Simulation summary

ordered Mg0.75Zn0.25Te [#215], (310) face
functional: r²SCAN+rVV10
remark: perhaps lowered by a distortion
surface energy σ: 0.6 J/m2

AgZnGaTe3 [#20]
functional: HSE06 hybrid DFT
theoretical smallest valence-to-conduction band separation at the same k-point: 1.37 eV
mass per unit volume: 5.73 g/cm³
decomposition energy ΔE_d (compound minus competing phases): 9 meV per atom

Y5Sb4Te [#71]
functional: r²SCAN+rVV10
cell volume per atom: 29 A^3/atom

SrGa2As2 [#10], (110) face
functional: r2SCAN meta-GGA
surface energy σ: 0.6 J/m2

2H-tungsten ditelluride
functional: HSE06 with spin-orbit coupling where it matters, over all directions
CBM effective mass: 0.45 m₀

potassium plumbate [#193]
functional: r2SCAN meta-GGA
magnetic moment: 0.0 Bohr magnetons per atom

ScHf3 [#194]
functional: the Boltzmann equation for a metal (on r²SCAN's electron-phonon coupling, with PBEsol's spin-orbit correction)
r2SCAN electron mean free path at 300 K, including any spin-orbit correction: 5.0 nm
phonon-limited electrical resistivity at 300 K (r2SCAN, including any spin-orbit correction): 47.50 μΩ·cm
ρ(300 K) for 8 nm × 8 nm wire (r2SCAN, SOC-corrected where applicable): 53.3 μΩ·cm
τ_Drude (300 K, r2SCAN, SOC-corrected where applicable): 11.0 fs
maximum-to-minimum directional resistivity ratio from r2SCAN with any spin-orbit coupling correction: 1.02
electrical resistivity due to phonon scattering at 300 K in the direction of highest conductivity (r²SCAN plus any spin-orbit coupling correction): 47.12 μΩ·cm

Ti2NiSi2 [#12]
functional: r2SCAN meta-GGA
cell volume per atom: 14 A^3/atom

1T-HfSe2 [P-3m1]
functional: r²SCAN+D4
sliding barrier ΔE_slide: 1.80 meV/Å^2
energy barrier for interlayer sliding at the more resistant gap if two exist: 1.80 meV/Å^2

Y6MnBi2 [P-62m]
functional: r²SCAN+rVV10
highest magnetic moment on any atom: 3.90 μB
saturation magnetic polarisation J_s: 0.06 T
unsigned degree of spin polarisation at E_F: 25 %
energy of the lowest non-ferromagnetic order relative to the ferromagnetic state: 115 meV per magnetic atom

ZrTi2Ni [Cmcm], (011) surface, no spin
functional: r2SCAN meta-GGA
work function: 3.9 eV

B3 calcium selenide
functional: r²SCAN+rVV10
d_h: 0.0 pC/N
highest piezoelectric charge constant in shear: 30.0 pC/N
largest squared coupling factor of the thickness-shear mode: 14.5 %

Zr2MoSi2 [P4/mbm], (211) surface
functional: r2SCAN meta-GGA
surface energy σ: 2.2 J/m2

VPd6Al [#225], (311) face
functional: r2SCAN meta-GGA
surface energy σ: 1.8 J/m2

In2SbTe [P4/mmm]
functional: r2SCAN meta-GGA
bulk modulus B: 52 GPa

Mg3WN4 [#31]
functional: evGW0 from r²SCAN
E_g^dir (evGW₀): 5.62 eV

HfReSi [P-62m]
functional: r2SCAN meta-GGA
r.m.s. velocity on the Fermi surface: 3.95 10⁵ m/s
a-axis plasma energy ħω_p: 1.80 eV
plasma frequency ω_p along b: 1.80 eV
plasma energy along the c direction: 3.19 eV

D022 TaNi3 [I4/mmm]
functional: r2SCAN meta-GGA
cell volume per atom: 12 A^3/atom
measured: volume = 12.26 Å³/atom (diffraction)

In6TeO12 [#148]
functional: r2SCAN meta-GGA
magnetic moment: 0.0 Bohr magnetons per atom

Pd6Cd2H [Fm-3m]
functional: r2SCAN meta-GGA
magnetic moment: 0.0 Bohr magnetons per atom

Ba5Al6O14 [#36], (111) face
functional: r2SCAN meta-GGA
surface energy σ: 0.8 J/m2

platinum pernitride [#205]
functional: r2SCAN meta-GGA
magnetic moment: 0.0 Bohr magnetons per atom

defect chalcopyrite zinc indium telluride
functional: r²SCAN+rVV10
energy separation to the next conduction band at the CBM: 0.40 eV
minimum VB1–VB2 splitting over states near the VBM: 0.00 eV
hole effective mass in the lightest direction: 0.48 m₀
highest hole effective mass in any crystal direction: 0.57 m₀
absolute VBM offset between spin channels: 0.00 eV
splitting between the top two valence bands at the VBM: 0.00 eV

Al4SiO8 [#2]
functional: HSE06 hybrid DFT
theoretical electronic band gap: 6.4 eV
measured: Al4SiO8 (mullite, Pbam): band gap = 7.7 eV (single crystal, electron energy loss)